Simulation summary

According to r²SCAN+SOC, intermetallic ZrCuIn5 in P4/mmm, no. 123 has a near-Fermi-level density of states (DOS, window half-width ≈ 0.2 eV) of 0.428 states/eV per atom.

Experimentally, unstrained CeCuGe (P63/mmc) has an ordered moment of 1.11 μB (for Ce, 1.5 K, neutron powder diffraction). According to r2SCAN, CeCuGe (cerium copper germanide) in P63/mmc, no. 194 (-0.8% biaxial strain parallel to (0001)) has a near-Fermi-level density of states (DOS, window half-width ≈ 0.2 eV) of 0.668 states/eV per atom, a spin polarization near EF of 80.44 %, a largest local spin magnetic moment μ_spin of 0.963 μ_B, a strain energy Es of 1.435 meV/atom and an avg. in-plane stress (+ = tension) of -1.243 GPa.

According to HSE06, Ni3Sn-type Al3La in P63/mmc, no. 194 (remark: doubtful) has a near-Fermi-level density of states (DOS, window half-width ≈ 0.2 eV) of 0.250 states/eV per atom.

At the LDA (VWN) level, intermetallic CoPdAg2In in P3m1, no. 156 (+1.6% biaxial strain parallel to (0001)) shows a near-Fermi-level density of states (DOS, window half-width ≈ 0.2 eV) of 1.363 states/eV per atom, a spin polarization near EF of -73.02 % and a largest local spin magnetic moment μ_spin of 1.800 μ_B.

According to PBEsol, Au3Zn2Al in Cmmm has a near-Fermi-level density of states (DOS, window half-width ≈ 0.2 eV) of 0.221 states/eV per atom.

According to rMGGAC, CGeSi6 in P-42m, no. 111 (with the lattice vectors of SnSi6C) has a near-Fermi-level density of states (DOS, window half-width ≈ 0.2 eV) of 0.015 states/eV per atom.

At the HSE06 level, intermetallic SrAuZn2Sn in Imm2, no. 44 shows a near-Fermi-level density of states (DOS, window half-width ≈ 0.2 eV) of 0.387 states/eV per atom.

At the LDA level, Ni5Ge (nickel germanide) in C2/m, no. 12 shows a near-Fermi-level density of states (DOS, window half-width ≈ 0.2 eV) of 1.406 states/eV per atom, a spin polarization near EF of -13.20 % and a largest local spin magnetic moment μ_spin of 0.107 μ_B.

At the HSEsol+SOC level, intermetallic Ti2AgCuAl2 in P-6m2, no. 187 shows a near-Fermi-level density of states (DOS, window half-width ≈ 0.2 eV) of 0.632 states/eV per atom.

According to PBEsol, intermetallic Pd5AuAg2 in P2/m, no. 10 has a near-Fermi-level density of states (DOS, window half-width ≈ 0.2 eV) of 1.101 states/eV per atom, a VRH shear modulus G of 53.66 GPa, an isotropic Young's modulus in the Voigt–Reuss–Hill (VRH) scheme of 146.2 GPa, a νH of 0.363, a longitudinal sound velocity vl (polycrystalline) of 4.409 km/s and a transverse elastic wave velocity in the polycrystal of 2.047 km/s.

According to PBEsol, ScZr2MgN (scandium zirconium magnesium nitride) in P4/mmm, no. 123 has a near-Fermi-level density of states (DOS, window half-width ≈ 0.2 eV) of 0.479 states/eV per atom.

According to r2SCAN, CaPt3P (calcium platinum phosphide) in I4mm, no. 107 has a near-Fermi-level density of states (DOS, window half-width ≈ 0.2 eV) of 0.579 states/eV per atom, a polarization-averaged intraband plasma energy of 3.960 eV, a Drude plasma frequency for light polarized in the basal plane of 3.466 eV, a Drude plasma energy ħω_p along the c axis of 4.798 eV, a ρ0λ averaged over transport directions of 13.02 10⁻¹⁶ Ω m² and a (ρλ)_ab of 16.97 10⁻¹⁶ Ω m².

According to HSE06, Rh2ZnSi2 in P4/mbm has a near-Fermi-level density of states (DOS, window half-width ≈ 0.2 eV) of 0.309 states/eV per atom.

At the optB86b-vdW level, intermetallic TiAu3In2 in P4/mmm, no. 123 shows a near-Fermi-level density of states (DOS, window half-width ≈ 0.2 eV) of 0.470 states/eV per atom, a spin polarization near EF of 15.29 % and a largest local spin magnetic moment μ_spin of 0.685 μ_B.

According to HSE12s+SOC, intermetallic Ta6PtAg in Pm-3, no. 200 (remark: doubtful: the average over energy may be far from the value at the Fermi level itself, and can even change the other way) has a near-Fermi-level density of states (DOS, window half-width ≈ 0.2 eV) of 0.906 states/eV per atom.

According to LDA, intermetallic MgZrNi2 in P4/mmm, no. 123 has a near-Fermi-level density of states (DOS, window half-width ≈ 0.2 eV) of 0.641 states/eV per atom and a Fermi-surface average of vF of 4.715 10⁵ m/s.